Formula; Symmetry; System; Method; Remark; Result; measured
TlGaTe2; P4/mmm; -; PET-OMat-S (machine-learned potential); -; formation energy -0.09 eV/atom; -
NiAl; P4/mmm; using the TiAl cell parameters; DFT (PBEsol); -; bulk modulus 31 GPa; unstrained NiAl (Pm-3m): bulk modulus 158 GPa
wurtzite MgO; -; -; DFT (PBEsol); -; "lattice constant a 3.301 Å; lattice constant c 5.014 Å; density 2.829 g/cm³; mean distance to the nearest neighbour 1.974 Å; shortest distance from Mg to its first shell of neighbours 1.974 Å; longest distance from Mg to its first shell of neighbours 1.992 Å"; MgO (Fm-3m): density 3.58 g/cm³ (Irtran 5)
CaHgBiF; P4/nmm; -; SCAN; -; calculated band gap 0.00 eV; -
CoAl2; P-3m1; -; DFT (LDA); -; "density of states within about 0.2 eV of the Fermi level 0.582 states/eV per atom; spin polarisation near the Fermi level -3.78 %; largest spin moment on one atom 0.440 μB"; -
MoSSe; -; two-dimensional (2D) nanosheet, uniaxial strain ε_yy = -0.8%, y in-plane and ⊥ shortest lattice vector; DFT (PBE); -; mean electron effective mass 0.53 m_e; -
Al2TaNbO8; Cm; -1% biaxial strain in the (010) plane; DFT (PBE); -; "longest distance from O to its first shell of neighbours 2.174 Å; strain normal to the (010) plane 0.656 %"; -
Ti8C5; R-3m; (0001) biaxial strain, ε = +1%; DFT (PBEsol); -; "density of states within about 0.4 eV of the Fermi level 0.492 states/eV per atom; energy relative to the unstrained cell 3.175 meV/atom; mean in-plane stress, positive in tension 4.141 GPa"; -
tetragonal BaTiO3; P4mm; -1% biaxial strain in the (001) plane; DFT (PBE); -; calculated band gap 1.83 eV; unstrained BaTiO3 (P4mm): band gap 3.1 eV (powder, diffuse reflectance)
YAlN2; R-3m; -; MACE-MPA-0 (machine-learned potential); -; "shear modulus (Hill average) 91.18 GPa; Young's modulus (Hill average) 235.2 GPa; elastic constant C11 323.2 GPa; elastic constant C12 142.1 GPa; elastic constant C13 82.52 GPa; elastic constant C33 419.0 GPa"; -
CoNiSi4; R-3m; -2% uniaxial strain along [11-20]; DFT (PBEsol); -; "lattice constant c 37.22 Å; density 5.064 g/cm³; mean distance to the nearest neighbour 2.276 Å; shortest distance from Si to its first shell of neighbours 2.248 Å; longest distance from Si to its first shell of neighbours 2.709 Å; mean transverse strain 0.641 %"; -
TaNb2C3; Immm; -; PW91; -; calculated band gap 0.00 eV; -
Hf2ZrSiO8; I-4m2; using the Hf2TiSiO8 cell parameters; LAK; -; calculated smallest direct gap 5.185 eV; -
paratellurite (TeO2); -; -; DFT (PBEsol); -; volume 14.4 Å³/atom; volume 14.70 Å³/atom (diffraction)
HfTaV4; R-3m; under biaxial strain of -4.5% in the (11-20) plane, other dimensions fixed; DFT (PBE); -; "energy relative to the unstrained cell 76.14 meV/atom; mean in-plane stress, positive in tension -19.16 GPa"; -
ordered Hf0.5Zr0.5O2; I-4m2; +1.5% shear, axes [110] and [001]; DFT (r2SCAN); without LO-TO splitting; highest zone-center phonon frequency 637 cm-1; -
Fe2Pt3; R-3m; under biaxial strain of -1.5% in the (0001) plane, other dimensions fixed; EAM (force field); -; "energy relative to the unstrained cell 9.629 meV/atom; mean in-plane stress, positive in tension -7.790 GPa"; -
Mo4Te3S5; Cm; -1.5% biaxial strain in the (100) plane; GLLB-SC; -; hole mass (harmonic mean over directions) 2.957 m_e; -
ordered AlP0.5Sb0.5; R3m; 4 GPa; PBE+D3(BJ); -; hole mass (harmonic mean over directions) 0.238 m_e; -
Sn2ZrTiO6; P4mm; -; WC; doubtful: it includes the strain energy of another functional's geometry; formation energy -2.41 eV/atom; -
Ge7C; P3m1; -; DFT (LDA); -; bulk modulus 85 GPa; -
ordered Sn0.125Si0.875; R3; 6 GPa; GFN1-xTB (tight binding); without LO-TO splitting; highest zone-center phonon frequency 506 cm-1; -
CdSn2O3; C2/m; +2.4% [010] uniaxial strain; DFT (PBE); -; volume 18.9 Å³/atom; -
InAu2Sb; P-6m2; -; DFT (PBE); -; volume 23.7 Å³/atom; -
RuAl2; I4/mmm; -; PET-OMat-S (machine-learned potential); -; bulk modulus 167 GPa; -
LaAlO3; P3m1; -; AM05; -; formation energy -2.70 eV/atom; La2Al2O6 (R-3c): formation enthalpy -3588 kJ/mol (298 K)
PbSn3O8; Cmmm; -; DFT (PBEsol); doubtful: the gap is so narrow that the bands may be crossed or inverted; calculated band gap 0.12 eV; -
AgSrAs; P4_2/mmc; -; PET-OMAD-S (machine-learned potential); -; lowest optical phonon at the zone centre (negative if imaginary) -84.82 cm⁻¹; -
Y2Sc3Al2N7; R3m; -; PET-MAD-S 1.6+D3(BJ) (machine-learned potential); -; "elastic constant C44 152.4 GPa; Poisson's ratio (Hill average) 0.205; longitudinal speed of sound in a polycrystal 8.853 km/s; transverse speed of sound in a polycrystal 5.392 km/s; elastic Debye temperature 792.6 K"; -
SiC; P3m1; -; rSCAN; -; calculated smallest direct gap 3.301 eV; SiC (cubic, F-43m): smallest direct gap 6.0 eV (300 K)
antiperovskite Sc3InC; -; -; AM05; doubtful; density of states within about 0.2 eV of the Fermi level 0.150 states/eV per atom; -
Pt3NiAl4; R3; -1.2% biaxial strain in the (0001) plane; EAM (force field); -; volume 14.7 Å³/atom; -